Calculated properties

Formula	Space group	Case	Method	Remark	Result	experiment
trigonal TiNb₇Al₄C₄	P3m1, no. 156	Mo-for-Nb substitution (Mo_Nb) (site 3 of 7), 3.57% Mo-doped	MVS	-	density of states within about 0.4 eV of the Fermi level 0.343 states/eV per atom	-
hexagonal Fe₆BGe₂	P6̄2m, no. 189	-	r²SCAN	-	net moment 1.5 μB/atom	-
β′-MoO₃	-	In-for-Mo substitution (In_Mo) (site 1 of 2), 1/8 substitution	AM05	doubtful: it includes the strain energy of another functional's geometry	substitution energy 7.8 eV	-
monoclinic ZrO2	P21/c	Mn substituting for Zr, 1 in 8	HSE06	-	computed widest gap near the Fermi level 3.326 eV; computed gap between filled and empty levels 3.326 eV; net spin moment of the cell 3 μB; largest spin moment on one atom 2.779 μB	undoped ZrO2 (P21/c): band gap = 5.5 eV
NbRhP	Pnma	neutral O interstitial, 24-atom cell	PBEsol	-	density of states within about 0.4 eV of the Fermi level 0.554 states/eV per atom	-
tetragonal Ti₅TaCo₄	P4/mmm, no. 123	-	r²SCAN	-	lattice constant a 2.987 Å; lattice constant c 15.91 Å; density 7.673 g/cm³; mean distance to the nearest neighbour 2.618 Å; shortest distance between two atoms 2.585 Å	-
In2GaAsSb2	I-4m2	Al substituting for In, 1 in 10	HSE06	-	substitution energy -0.3 eV	-
hexagonal CrRhAs	P6̄2m, no. 189	-	r²SCAN	not the ground state	lattice constant a 6.480 Å; lattice constant c 3.720 Å; density 8.463 g/cm³; mean distance to the nearest neighbour 2.527 Å; shortest distance between two atoms 2.467 Å	a = 6.384, c = 3.718 Å (diffraction)
Mg2SeTe	R3m	(11-20) surface, 19.7 Å film	HSE06	-	ionization energy 6.2 eV	-
BaPt2GeBi	P21/m	(100) surface, 4.8 Å film	HISS	-	work function 3.1 eV	-
monoclinic Sc₄BiAsSe₂	P2/m, no. 10	-	mBEEF	-	density of states within about 0.4 eV of the Fermi level 0.444 states/eV per atom	-
Pb4SnSe2Te3	Imm2	-	HSE06	-	lattice constant a 4.477 Å; lattice constant b 6.383 Å; lattice constant c 22.46 Å; density 7.700 g/cm³; mean distance to the nearest neighbour 3.113 Å; shortest distance between two atoms 3.011 Å	-
ScInS₂	-	(11-20) film, slab thickness of about 7 Å, indexed in the ordered cell, S atoms nearest the surface replaced with Se	r²SCAN	-	ionization energy 4.9 eV	-
monoclinic Sr₂Bi₂O₂S₃	C2/m, no. 12	P-for-O substitution (P_O), 1/6 substitution	HSE06	-	lattice constant a 13.19 Å; lattice constant b 3.981 Å; lattice constant c 10.34 Å; mean distance from the doped site to its nearest neighbour 2.497 Å; change in volume per atom 6.708 %	-
Hf3RhCu2Al3	P31m	Ag substituting for Rh, 1 in 6	PBEsol	-	substitution energy 1.8 eV	-
(110)-oriented elpasolite K₂NaCrF₆ surface	-	slab thickness = 8.8 Å	LDA	doubtful: it includes the strain energy of another functional's geometry	surface energy 0.6 J/m2	-
(100)-oriented tetragonal CaNiPN surface	P4/nmm, no. 129	slab thickness = 5.4 Å	HSEsol	-	work function 3.2 eV	-
CsAgCl₂	-	(001) film, ca. 11 Å thick, outermost silver exchanged for gold	HSE06@PBE	-	electron affinity 3.2 eV	-
WCr2	I4/mmm	(001) surface, 13.2 Å film	r²SCAN	doubtful	net moment 0.5 μB/atom	-
tetragonal Mg₄Ag₅Bi	P4/mmm, no. 123	-	r²SCAN	-	lattice constant a 3.369 Å	-
(101)-oriented tetragonal SrNi₄Ga₂ surface	I4/mcm, no. 140	slab thickness = 5.2 Å	PBEsol+DMFT	-	largest lasting moment of a d shell in the paramagnet 0.250 μB; largest instantaneous moment of a d shell 0.998 μB; mass enhancement of the quasiparticles 1.586	-
orthorhombic In₂AlN₂As	Imm2, no. 44	Hg-for-In substitution (Hg_In), 1/10 substitution	r²SCAN+SOC	-	density of states within about 0.4 eV of the Fermi level 0.087 states/eV per atom	-
PNO	Cc	F substituting for O, 1 in 12	LDA	-	net spin moment of the cell 1 μB; largest spin moment on one atom 0.627 μB	-
rhombohedral Cd₇S₄Se₃	R3, no. 146	-	r²SCAN	-	lattice constant a 10.40 Å; lattice constant c 9.635 Å	-
(100)-oriented orthorhombic LaCoO₃ surface	Pnma, no. 62	slab thickness = 8.0 Å	r²SCAN	-	mean distance to the nearest neighbour 1.980 Å; distance between the film's outermost nuclei 7.521 Å; shortest distance between two atoms 1.833 Å	-
Nb8Ir	I4/mmm	-	PET-OMAD-S (machine-learned potential)	-	elastic constant C44 41.51 GPa; Poisson's ratio (Hill average) 0.373; longitudinal speed of sound in a polycrystal 4.818 km/s; transverse speed of sound in a polycrystal 2.168 km/s; elastic Debye temperature 282.4 K	-
AuOCl	R-3	P substituting for O, 1 in 12	HSE06	-	substitution energy 0.7 eV	-
tetragonal InAlSe₂	I4/mcm, no. 140	P-for-Se substitution (P_Se), 1/16 substitution	PET-OMat-S (machine-learned potential)	-	substitution energy 1.4 eV	-
zinc-blende MgSe	F-43m	Sn substituting for Mg, 1 in 27	r²SCAN+D3(BJ)	doubtful: it includes the strain energy of another functional's geometry	substitution energy 3.2 eV	-
ScCuSe₂	-	(110) film, ~11 Å thick, indexed on the ordered crystal's axes	r²SCAN	-	electron affinity 4.2 eV	-
monoclinic Na₂Li₃RuO₄	C2, no. 5	-	r²SCAN	-	mean electron mass 2.96 m_e	-
(112̄0)-oriented rhombohedral CaLa₂Ir surface	R3̄m, no. 166	slab thickness = 8.3 Å	HSE06	-	density of states within about 0.2 eV of the Fermi level 0.850 states/eV per atom	-